HgZnS2 (space group I-42d), at 4.5 GPa by GAM → V/N 22.4 A^3/atom
ordered Cd₀.₈Zn₀.₂Se₀.₂Te₀.₈ (space group R3m, no. 160) by WC → CBM effective mass 0.06 m_e
Ti₂TaAlC₂ (space group P3m1, no. 156) by DFT-PBEsol → V/N 12.7 A^3/atom
In₂Ga₄P₃Sb₃ (space group P3m1, no. 156) by SCAN+rVV10 (remark: doubtful: it includes the strain energy of another functional's geometry) → heat of formation -0.17 eV/atom
Sn₇Ge₃PbSi (space group P3m1, no. 156), at a pressure of 1.5 GPa by hybrid DFT (HSE06) → density of electronic states g(E) within roughly 0.4 eV on either side of the Fermi level 0.042 states/eV per atom
LuNbO₄ (space group C2/m, no. 12) by r2SCAN+D3(BJ)-ATM (remark: doubtful: it includes the strain energy of another functional's geometry) → heat of formation -3.35 eV/atom
TaRhNiAu (space group I4̄m2, no. 119) by MACE-MPA-0 (machine-learned potential) → heat of formation -0.32 eV/atom
Cu₂NiSiO₄ (space group P2/m, no. 10), uniaxial ε_[001] = +1.6%, ε⊥ = 0 by AM05+U → magnetization M 0.25 μB/atom
Ga3AlN4 (space group Amm2) by DFT (r2SCAN) → V/N 11.2 A^3/atom
CoPtF6 (space group R-3), at 3 GPa by r2SCAN+rVV10 → magnetization M 0.38 μB/atom
ordered Cd₀.₈Hg₀.₂S₀.₂Te₀.₈ (space group R3m, no. 160) by DFT (r2SCAN) → V/N 33.2 A^3/atom
MgHfNiZn (space group F4̄3m, no. 216) by hybrid DFT (HSE06) → heat of formation -0.22 eV/atom
YRhCuSi₂ (space group I4̄m2, no. 119) by PET-OMAD-S (machine-learned potential) → heat of formation -0.88 eV/atom
BaIn2O4 (space group Fd-3m) by r2SCAN+D3(BJ) → V/N 15.9 A^3/atom; vs expt.: BaIn2O4 (P21/c): volume = 14.68 Å³/atom (diffraction)
Ti₂FeZn₃ (space group R3̄m, no. 166) by PBEsol+DMFT → maximum long-time d-shell magnetic moment in the paramagnetic phase 0.491 μB, largest unscreened (instantaneous) d-shell local moment 1.867 μB, mass enhancement m*/m 1.407
ScInAlN₃ (space group P3m1, no. 156), (0001) plane strained biaxially by +1% by OFR2 → V/N 10.9 A^3/atom
orthorhombic Cu2GeSe3 (space group Imm2) by PET-MAD-S 1.6 (machine-learned potential) → V/N 21.6 A^3/atom; vs expt.: Cu2GeSe3 (Cc): volume = 21.48 Å³/atom (293 K, diffraction)
SrYAgSe3 (space group Cmcm) by DFT-PBEsol → hole effective mass (harmonic mean over directions) 0.363 m_e, Voigt–Reuss–Hill shear modulus 15.90 GPa, VRH-averaged elastic modulus E 43.16 GPa, Poisson's ratio (Hill) 0.357, vL (polycrystal) 3.496 km/s
CaAg₃Ga₂ (space group Cmmm, no. 65) by r2SCAN-L → V/N 19.8 A^3/atom
chalcopyrite MgSiAs₂ (space group I4̄2d, no. 122), (001) plane strained biaxially by +3% by SevenNet-l3i5+D3(BJ) (machine-learned potential) (remark: without LO-TO splitting) → highest phonon wavenumber at q = 0 (without LO–TO splitting) 376 1/cm
Rb2AsAgCl6 (space group Fm-3m) by DFT-PBEsol → V/N 26.6 A^3/atom
ordered Cd₀.₆Hg₀.₄S₀.₈Te₀.₂ (space group Imm2, no. 44), (100) plane strained biaxially by +1.5% by DFT-PBEsol → strain-induced change in total energy 3.093 meV/atom, mean biaxial stress (tension positive) 1.198 GPa
AuZn (space group I41/amd) by DFT (r2SCAN) → heat of formation -0.22 eV/atom; vs expt.: AuZn (Pm-3m): formation enthalpy = -46.1 kJ/mol, or -0.239 eV/atom (298 K)
ZnInGaTe₂Se₂ (space group C2, no. 5) by DFT-PBEsol → heat of formation -0.43 eV/atom
Au₂ZnSiTe₄ (space group I4̄, no. 82) by hybrid DFT (HSE06) → CBM effective mass 0.06 m_e
orthorhombic ZnSiN2 (space group Pna21), +1% biaxial strain in the (001) plane by r2SCAN+D3(BJ) (remark: without LO-TO splitting) → highest phonon wavenumber at q = 0 (without LO–TO splitting) 946 1/cm
VSe₂ (space group P6₃/mmc, no. 194), cell parameters taken from VS₂ by r2SCAN+rVV10 → density of electronic states g(E) within roughly 0.2 eV on either side of the Fermi level 0.188 states/eV per atom, spin polarisation of the electronic states near the Fermi level -21.46 %, maximum spin magnetic moment on a single atom 0.956 μB
Sc₂O (space group P6₃mc, no. 186) by hybrid DFT (HSE06) → density of electronic states g(E) within roughly 0.2 eV on either side of the Fermi level 0.674 states/eV per atom
ordered Mg₀.₈Zn₀.₂Se (space group R3m, no. 160), at a pressure of 3 GPa by PET-MAD-S 1.6 (machine-learned potential) → V/N 24.2 A^3/atom
NaLi₂AgI₄ (space group I4̄2m, no. 121), -4.5% strain applied along the [110] axis by DFT-PBEsol → theoretical Eg 2.95 eV
Mg₂Sn₂GeO₈ (space group C2, no. 5) by DFT-PBEsol (remark: doubtful) → hole effective mass (harmonic mean over directions) 2.496 m_e
ordered ZnS₀.₂₅Se₀.₅Te₀.₂₅ (space group P4̄m2, no. 115) by DFT (r2SCAN) → CBM effective mass 0.13 m_e